Calculations on MgLaMn2Al in I-4m2 with HSE06 (remark: doubtful: it relaxed to a cell whose proportions differ from the given one's by over 8%) yield a K_0 of 50 GPa.

Calculations on the Ba-La-Au-Sn compound BaLaAu2Sn2 in P-3m1, trigonal with WC yield a N(E) within ~0.2 eV of E_F of 0.424 states/eV per atom.

With SG4, we obtain for the Ta-Nb compound Ta2Nb7 in C2/m, monoclinic a N(E) within ~0.4 eV of E_F of 1.376 states/eV per atom.

With PBEsol, we obtain for the Nb-Ru-Al compound Nb3Ru4Al in I4/mmm, tetragonal a heat of formation of -0.41 eV/atom.

With r2SCAN, we obtain for Mg6SO3Se2 in P1 a computed energy gap of 2.34 eV.

With LDA, we obtain for SrAgSCl in P4/nmm, tetragonal an electron effective mass of 0.25 m₀.

Calculations on the Ta-Ni-Cu compound TaNi6Cu in P-6m2, hexagonal with r2SCAN+rVV10 yield an average volume per atom of 11.2 Å3/atom.

With optPBE-vdW, we obtain for Cd2OS in P3m1 (at 0.5 GPa) (remark: without LO-TO splitting) a highest phonon wavenumber at q = 0 (without LO–TO splitting) of 396 cm^-1.

With PBEsol, we obtain for KAlC2O6 in R-3, rhombohedral (remark: without LO-TO splitting) a highest phonon wavenumber at q = 0 (without LO–TO splitting) of 1436 cm^-1.

Calculations on ZrPbTe in P4/nmm with PBEsol yield a computed energy gap of 0.00 eV.

Calculations on the Ir-In compound IrIn2 in Fm-3m, cubic with AM05+SOC yield a N(E) within ~0.2 eV of E_F of 0.502 states/eV per atom and a mean carrier speed at the Fermi energy of 7.795 10⁵ m/s.

Calculations on the Sc-Ir-Zn compound Sc2Ir3Zn in P-3m1, trigonal with PBEsol yield a heat of formation of -0.73 eV/atom.

Calculations on the tin selenide Sn5Se7 in C2/m, monoclinic with PBEsol yield a unit cell dimension a of 13.08 Å, a b lattice parameter of 4.013 Å, a c-axis lattice parameter of 12.28 Å, a density of 6.097 g/cm3, a mean nearest-neighbour (NN) spacing of 2.755 Å and an interaxial angle β in the conventional cell of 104.3 deg.

Calculations on beta-AuSe in C2/m (+0.5% uniaxial strain along [001]) with HSE06+D3(BJ) (remark: without LO-TO splitting) yield a highest phonon wavenumber at q = 0 (without LO–TO splitting) of 236 cm^-1.

Calculations on Cd4SSeTe2 in Cm, monoclinic with HSE06 yield a mean bond length between the Cd site and its 4 nearest neighbours of 2.728 Å.

With rVV10, we obtain for PoTeSe4 in P2/m, monoclinic (remark: without LO-TO splitting) a highest phonon wavenumber at q = 0 (without LO–TO splitting) of 195 cm^-1.

Calculations on the Y-Rh-Au compound YRhAu2 in I4/mmm, tetragonal with HSE06 yield a heat of formation of -0.75 eV/atom.

With HSE06, we obtain for the zinc telluride ZnTe (applied [001]–[110] shear of +6.75%) a computed minimum direct band gap of 1.959 eV. In the lab, unstrained ZnTe (sphalerite, F-43m) shows a band gap of 2.25 eV (at Γ).

Calculations on I2Cl in P1 with r2SCAN+D3(BJ) yield a max. Γ phonon freq. (computed cell) of 313.4 cm^-1.

With HISS, we obtain for the Mg-Fe-Ga compound MgFeGa in I4mm, tetragonal (remark: not the ground state; doubtful: it relaxed to a cell whose proportions differ from the given one's by over 8%) a frequency of the lowest Γ-point optical mode (negative values denote imaginary frequencies) of 149.1 cm^-1.

Calculations on the titanium zirconium nitride Ti4ZrN4 in I4/m, tetragonal (under biaxial strain of -1.5% in the (001) plane) with rev-vdW-DF2 yield a computed energy gap of 0.00 eV.

With r2SCAN+rVV10, we obtain for the tin zinc sulfide SnZnS2 in R3m, rhombohedral (at 1 GPa) (remark: without LO-TO splitting) a highest phonon wavenumber at q = 0 (without LO–TO splitting) of 363 cm^-1.

With mBEEF, we obtain for the calcium magnesium antimonide CaMg5Sb4 in P-3m1, trigonal an average volume per atom of 27.2 Å3/atom.

With SOGGA, we obtain for the Ta-Rh-Ga compound TaRh2Ga in P4/mmm, tetragonal an average volume per atom of 14.3 Å3/atom.

Calculations on AgBiOSe in P4/nmm (-3% biaxial strain in the (110) plane) with PBEsol yield a frequency of the lowest Γ-point optical mode (negative values denote imaginary frequencies) of 41.52 cm^-1.

With MS2, we obtain for the Ti-Ru-Al compound Ti2RuAl in Immm, orthorhombic a N(E) within ~0.2 eV of E_F of 0.886 states/eV per atom and a mean carrier speed at the Fermi energy of 2.872 10⁵ m/s.

Calculations on WC-type MoN in P-6m2 with PET-OMAD-S (machine-learned potential) yield an average volume per atom of 9.9 Å3/atom. As measured, MoN (P63mc) has a volume of 10.01 Å³/atom (diffraction).

Calculations on the hafnium nickel silicide HfNi2Si2 in I4/mmm, tetragonal (at 10 GPa) with r2SCAN yield a (V − V_0)/V_0 of -4.663 %.

Calculations on the mercury gallium selenide HgGa2Se4 in P-42m, tetragonal with r2SCAN+D3(BJ) yield an average volume per atom of 25.7 Å3/atom.

With PBEsol, we obtain for K4SiGeP4 in I222, orthorhombic (-2% uniaxial deformation along [001]) a strain energy of 1.462 meV atom⁻¹ and a stress along the uniaxial loading direction (positive for tension) of -0.877 GPa.

With r2SCAN+D3(BJ)+SOC, we obtain for Zr3RuPt2 in P4/mmm an average volume per atom of 18.0 Å3/atom.

Calculations on the sodium silver carbide NaAgC2 in P-6m2, hexagonal with HSE06 yield a computed energy gap of 3.54 eV.